Formula; Space group; Case; experimental value; Theory; Result
Hg1 O1; P63mc; -; Hg1 O1 (Pnma): formation enthalpy = -0.4701 eV/atom (298 K, red form); MS-PBEl; energy of formation -0.07 eV/atom
Cr1 Pb1 Rh2; I4/mmm; (001) biaxial strain, ε = +2%; -; TM; net moment 0.00 μB/atom
Hg1 Mg2 Se4 Sn1; C2/m; -; -; PET-OMat-S+D3(BJ) (machine-learned potential); volume 22.6 Å³/atom
Hg1 Mg1 S2; R3m; -; -; AM05; computed smallest direct gap 0.771 eV
VO2(R); -; ε_[110] = -1.5%, uniaxial; unstrained VO2 (P42/mnm): volume = 9.77 Å³/atom (diffraction); MACE-MPA-0 (machine-learned potential); volume 10.3 Å³/atom
ZrNiGe; P4/nmm; at 15 GPa; -; r²SCAN; density of states within about 0.2 eV of the Fermi level 0.457 states/eV per atom
Ag1 Al1 Si1 Te4; I-4; ε_[001] = +0.8%, uniaxial; -; SCAN+rVV10; volume 30.2 Å³/atom
Be1 Cu2 Ge1 S4; I-4; (001) biaxial strain, ε = -1.5%; -; HSE12s; "onset of strong absorption (10 per μm) 3.231 eV; reflectance at 589 nm 21.76 %; refractive index at 589 nm 2.749; extinction coefficient at 589 nm 0.000; refractive index at 193 nm 2.815; extinction coefficient at 193 nm 1.061"
Al1 Co1 Ru1 Ta1; Pmmm; constrained to the TaRuCoCu lattice; -; r²SCAN; "density of states within about 0.2 eV of the Fermi level 0.507 states/eV per atom; mean Fermi velocity 4.211 10⁵ m/s; largest spin moment on one atom 0.000 μB"
Ga1 In3 O1; Pm-3m; -; -; TM; volume 20.6 Å³/atom
Bi1 La1 S1; P4/nmm; -; -; GGA-PBEsol; energy of formation -1.52 eV/atom
Lu1 Se2; Pmmn; ε_[100] = +3%, uniaxial; -; GGA-PBEsol; volume 21.4 Å³/atom